Simulation summary

- NaHClBr (Cm), +0.75% biaxial strain in the (100) plane: DFT-PBEsol volume 25.6 Å³/atom
- Nb$_{2}$HfN (No. 129), biaxial ε$_{∥}$ = +2%, (001) plane: DFT-PBEsol volume 15.1 Å³/atom
- AlAg$_{5}$ (No. 123), at a pressure of 3 GPa: DFT-HSE06 volume 16.8 Å³/atom
- Na2AuH5 (I4mm): DFT-PBEsol volume 12.3 Å³/atom
- Os$_{2}$Se$_{5}$ (No. 12): DFT-PBEsol volume 22.8 Å³/atom
- Y2Sc2InN5 (Immm): DFT-HSE06 volume 12.9 Å³/atom
- InAl3P4 (Cm): DFT-r2SCAN volume 21.7 Å³/atom
- BaCa3S4 (Cmmm): DFT-r2SCAN volume 25.6 Å³/atom
- zinc selenide (No. 160): Stillinger-Weber (force field) volume 22.8 Å³/atom; vs lab value: ZnSe (F-43m): volume 22.76 Å³/atom (diffraction)
- Al$_{7}$InN$_{5}$AsP$_{2}$ (No. 6): r2SCAN+D3(BJ) volume 14.3 Å³/atom
- Sn$_{3}$RuLa (No. 107): rMS-RPBEl volume 25.0 Å³/atom; vs lab value: Sn3RuLa (Pm-3n): volume 23.34 Å³/atom (diffraction)
- Cd$_{3}$Be$_{2}$STe$_{4}$ (No. 44), at a pressure of 4 GPa: MACE-MPA-0+D3(BJ) (machine-learned potential) volume 25.1 Å³/atom